First-principles data

crystal & symmetry & case & method & remark & result & observed \\
\hline
CsCl-type YZn & - & - & GGA-PBE & - & average DOS within approximately ±0.2 eV of the Fermi level 1.124 states/eV per atom; average Fermi velocity 3.051 10⁵ m/s & - \\
trigonal C3Pb4Si & P3m1 & at 2 GPa & GGA-PBE & - & average DOS within approximately ±0.2 eV of the Fermi level 0.310 states/eV per atom & - \\
ZrSe2 & P-3m1 & - & optB88-vdW & - & softest optical mode frequency at q = 0 (negative if unstable) 96.97 1/cm & - \\
GeSb4SnTe8 & - & sheet, +2% uniaxial strain along a shortest lattice vector & GGA-PBEsol & - & electron band mass 0.10 mₑ & - \\
orthorhombic MoCrO6 (molybdenum chromium oxide) & Amm2 & +1.5% biaxial strain in the (001) plane & GGA-PBEsol & - & mh* (harmonic average over directions) 1.514 mₑ; E_strain 3.360 meV/atom; average in-plane stress (σxx + σyy)/2 (tensile > 0) 2.824 GPa & - \\
tetragonal YSc2N3 (yttrium scandium nitride) & I4/mmm & -0.75% biaxial strain in the (110) plane & GGA-PBEsol & - & average DOS within approximately ±0.2 eV of the Fermi level 0.026 states/eV per atom; E_strain 2.101 meV/atom; average in-plane stress (σxx + σyy)/2 (tensile > 0) -3.438 GPa & - \\
tetragonal CsPtGe3 (cesium platinum germanide) & I4mm & - & GGA-PBEsol & - & atomic volume 22.2 Å³ per atom & - \\
tetragonal TiNbN2 (titanium niobium nitride) & P4/mmm & - & GGA-PBEsol & doubtful & average Fermi velocity 7.692 10⁵ m/s & - \\
monoclinic HfZrSi4 (hafnium zirconium silicide) & P2/c & - & MACE-MPA-0 (machine-learned potential) & - & VRH shear modulus G 83.48 GPa; Young's modulus (Voigt–Reuss–Hill average) 207.1 GPa & - \\
CoCuSn8 & C222 & on the lattice of CoAuSn8 & GGA-PBEsol & - & average DOS within approximately ±0.2 eV of the Fermi level 0.448 states/eV per atom & - \\
cubic YRh3C (yttrium rhodium carbide) & Pm-3m & +3% uniaxial strain along [111] & GGA-PBEsol & - & E_strain 8.716 meV/atom; stress along the uniaxial loading direction (positive for tension) 6.728 GPa & - \\
zinc monoselenide & - & - & GGA-PBE & - & atomic volume 23.8 Å³ per atom & volume = 22.76 Å³/atom (diffraction) \\
La2Ni7 & R-3m & +2% biaxial strain in the (0001) plane, other dimensions held & GGA-PBE & - & average DOS within approximately ±0.4 eV of the Fermi level 0.988 states/eV per atom & - \\
B3 hafnium(III) nitride & - & - & SevenNet-l3i5 (machine-learned potential) & - & atomic volume 14.8 Å³ per atom & HfN (Fm-3m): volume = 11.53 Å³/atom (diffraction) \\
tungsten(IV) sulfide & - & sheet & PET-MAD-S 1.6 (machine-learned potential) & without LO-TO splitting & highest Γ-point phonon frequency 403 1/cm & - \\
hexagonal Y2ScAlO6 (yttrium scandium aluminum oxide) & P-6m2 & +1% biaxial strain in the (0001) plane & DFT-LDA & - & atomic volume 12.3 Å³ per atom & - \\
hexagonal MnPtGe (manganese platinum germanide) & P63/mmc & - & PET-OMat-S (machine-learned potential) & without LO-TO splitting & highest Γ-point phonon frequency 223 1/cm & - \\
InGaPAs & R3m & - & GFN1-xTB (tight binding) & without LO-TO splitting & highest Γ-point phonon frequency 318 1/cm & - \\
tetragonal Hf2ZrTiO8 (hafnium zirconium titanium oxide) & I-42m & +2% uniaxial strain along [110], other dimensions held & PET-OMAD-S (machine-learned potential) & - & E_strain 3.458 meV/atom; stress along the uniaxial loading direction (positive for tension) 5.153 GPa & - \\
NbZrSi2O8 & I-4m2 & +3.6% uniaxial strain along [001] & GGA-PBEsol & - & lattice parameter a 6.519 Å; lattice parameter c 6.131 Å; ρ_calc 4.694 g/cm3; average nearest-neighbor distance ⟨dNN⟩ 1.719 Å; d_min(Zr–first shell) 2.113 Å; maximum distance from Zr to its first-shell neighbors 2.297 Å & - \\
rhombohedral CdZnTe2 (cadmium zinc telluride) & R3m & - & GGA-PBEsol & - & electron band mass 0.07 mₑ & - \\
monoclinic F2Mn4O9Sn2 & C2/m & - & PBE+U & - & magnetization M 0.71 μB/atom & - \\
orthorhombic intermetallic AgInSn & Imm2 & - & GGA-PBEsol & - & average DOS within approximately ±0.2 eV of the Fermi level 0.394 states/eV per atom; average Fermi velocity 10.98 10⁵ m/s; orientationally averaged unscreened plasma frequency 8.508 eV; ⟨ρλ⟩ (orientational average) 9.036 10⁻¹⁶ Ω m² & - \\
rhombohedral lithium antimony hexafluoride & R-3 & - & GGA-PBEsol & - & atomic volume 15.3 Å³ per atom & - \\